At the DFT (LDA) level, Cs3Zr2Cl9 (R-3c) (compare: mixture) shows a volume in LDA of 27.26 Å³ per atom and a formation energy in LDA of -2.153 eV per atom.
At the DFT-HSE06 level, Na2Mn3F12 (R-3) shows a band gap by HSE06 of 2.32 eV.
At the DFT-r2SCAN level, CaMn2SnS6 (C2/m) shows a density of 3.40 g/cm³, an energy above competing phases of 55 meV/atom and a cohesive energy of 4.00 eV/atom.
At the HSEsol level, AgInTe2 (I-42d) shows a volume of 32.8 Å³/atom. Experimentally, it has a volume of 33.02 Å³/atom (diffraction).
At the HSEsol level, ZnSiP2 (Pna2_1) shows a volume of 18.7 Å³/atom.
According to DFT-r2SCAN, YbZr2O5 (Cmcm) has a shear modulus of 53 GPa and a Young's modulus of 143 GPa.
According to DFT-r2SCAN, Li2TcO3 (C2/m) has a largest atomic moment of 1.20 μB, a magnetisation of 0.00 T and a lead of parallel spins over the best other order of -294 meV per magnetic atom.
According to r2SCAN+U, Fe9Ge3O16 (Pm) has a net magnetic moment of 0.00 μB/atom.